1. CsKCl2 (R-3m), at 4 GPa: PBE calculated min. direct gap 5.494 eV
2. CsLaAl2As2 (No. 6): PBEsol calculated min. direct gap 0.373 eV
3. indium monosulfide (No. 194): r2SCAN+D3(BJ) calculated min. direct gap 1.227 eV [experiment: InS (Pnnm): smallest direct gap = 2.44 eV (single crystal, 300 K, optical measurements)]
4. Sc5InN6 (C2/m): vdW-DF calculated min. direct gap 0.626 eV
5. SrSbSe2F (No. 129), biaxially strained by +2.4% in the (001) plane, cell otherwise fixed: PBE+D3(BJ) (remark: doubtful: the gap is so narrow that the bands may be crossed or inverted) calculated min. direct gap 0.024 eV
6. CsCl-type cesium bromide: PBE0 calculated min. direct gap 6.203 eV [experiment: band gap = 7.18 eV]
7. HfZrSi2O8 (No. 12): HSEsol calculated min. direct gap 4.266 eV
8. Y2GaAlP4 (Cm): HSE06@PBE calculated min. direct gap 1.851 eV
9. Pb2ZrHfO6 (Pmm2): HSE06 calculated min. direct gap 3.719 eV
10. SnGeS2Se2 (No. 6), +2.4% strain applied along the [001] axis: B3LYP calculated min. direct gap 1.540 eV
11. PbZnSe2 (No. 160), at a pressure of 4.5 GPa: PBEsol (remark: doubtful: the gap is so narrow that the bands may be crossed or inverted) calculated min. direct gap 1.346 eV
12. Ge3C5 (No. 215): HSEsol calculated min. direct gap 2.421 eV